| Formula | Space group | System | Functional | Computed Eg [eV] | observed |
|---|---|---|---|---|---|
| HfZrSi2O8 | I-4m2, No. 119 | -4.5% biaxial strain in the (001) plane, other dimensions held | DFT (LDA) | 5.20 | - |
| rock-salt KCl | Fm-3m, No. 225 | - | hybrid DFT (HSE06) | 6.66 | band gap 8.7 eV |
| InAlNSb | P3m1, No. 156 | +1% uniaxial strain along [0001] | DFT-PBE | 0.00 | - |
| In3P2Sb | P3m1, No. 156 | +1% biaxial strain in the (0001) plane | hybrid DFT (HSE06) | 0.00 | - |
| MgGeN2 | P3m1, No. 156 | -1% biaxial strain in the (0001) plane | DFT (r2SCAN) | 0.69 | MgGeN2 (Pna21): band gap 4.28 eV (film, optical transmittance) |
| HfGeO4 | Pnc2, No. 30 | - | HSE03 | 4.47 | - |
| InGaAl2O6 | R3 | - | HSE06@PBE | 4.61 | - |
| SnZnS2 | R3m | - | HSE06@PBE | 1.49 | - |